crystal	space group	case	theory	remark	calculated energy gap [eV]	experimental value
MgCdO2	R3m	+1.2% biaxial strain in the (0001) plane	B1WC	-	1.99	-
VGa	Cmcm	on the lattice of TaGa	r²SCAN	-	0.00	unstrained VGa (phase not stated): band gap 0 eV (a metal, no gap)
Y3SbAsSe	C2	-	HSE06	-	0.00	-
CdSe	Fm-3m	+1% biaxial strain in the (001) plane	HSE12	doubtful	0.75	unstrained CdSe (phase not stated): band gap 1.67 eV (300 K, direct; zincblende and wurtzite not distinguished)
AlGaSb2	P3m1	3 + 3 superlattice	r²SCAN	-	0.77	-
RbHBrI	Pm	on the lattice of CsHBrI	MS0	doubtful: it relaxed to a cell whose proportions differ from the given one's by over 8%	4.15	-
Sc3Hf	Immm	-	r²SCAN	-	0.00	-
Pd3TeS3Se2	P3m1	on the lattice of Pt3TeS3Se2	HSE06+D3(BJ)	-	0.00	-
CaYNi2	P4/mmm	-	r²SCAN	-	0.00	-
hexagonal Mn3Sn	P6_3/mmc	-	HSE06	-	0.00	band gap 0 eV (a metal, no gap)
LuTaO4	P2/c	-	DD-RSH-CAM	doubtful: the step to a band edge, which was taken from another method's bands, may not hold here	7.24	-
AgSc2AsSe2	I-4m2	+1% uniaxial strain along [100]	optB86b-vdW	-	1.01	-
Mn3N	P6_322	-	PBEsol+DMFT	not the ground state	0.00	-
MgCd2Be2Te5	I-4m2	+1.12% shear strain between [001] and [110]	r2SCAN0	-	3.40	-
WP2	C2/m	+3% biaxial strain in the (100) plane	HSE06	-	0.00	unstrained WP2 (Cmc21): band gap 0 eV (a metal, no gap)
Al3BN2P2	Pm	-	optB86b-vdW	-	0.00	-
Pb4SiGe3	P3m1	-0.75% biaxial strain in the (10-10) plane	HSE06	-	0.00	-
ZnO	-	+1.6% biaxial strain in the (11-20) plane	GGA-PBEsol	-	0.64	unstrained ZnO (P63mc): band gap 3.2 eV (300 K)
AgBi3S6	P-1	+1.6% uniaxial strain along [010], other dimensions held	r²SCAN	-	0.00	-
ZnS	P63mc	at 10 GPa	sX-LDA	-	3.63	ZnS (phase not stated) at ambient pressure: band gap 3.7 eV (0 K)
InAlGaAs2P	Cm	-	GGA-PBEsol	-	0.42	-
CaCdF4	I4_1/amd	-	r²SCAN	-	5.15	-
AgBS2	C2/c	-1% biaxial strain in the (001) plane	HSE06+D3	-	2.67	-
As5P3	P3m1	+3% uniaxial strain along [11-20], other dimensions held	HSE06+D3(BJ)	-	0.00	-
CoSn2	Fm-3m	+1% biaxial strain in the (001) plane	r²SCAN	-	0.00	-
RbAg3Te2	P-3m1	-	LDA	doubtful: it relaxed to a cell whose proportions differ from the given one's by over 8%	1.14	-
cubic GaN	-	+1.5% uniaxial strain along [111]	LDA	-	1.96	unstrained GaN (cubic, F-43m): band gap 3.23 eV (300 K)
Ti2MnFePt4	Cmmm	-	HSE06	-	0.00	-
GaAlN2	R3m	+1% uniaxial strain along [11-20]	DD-r2SCANH	-	4.54	-
AgSnGaF6	P312	at 10 GPa	DD-r2SCANH	-	4.85	-
BaMgOPo	P6_3mc	-	r²SCAN	-	2.37	-
HgP2	P6_3/mmc	-	HSE06	doubtful: it relaxed to a cell whose proportions differ from the given one's by over 8%	0.48	-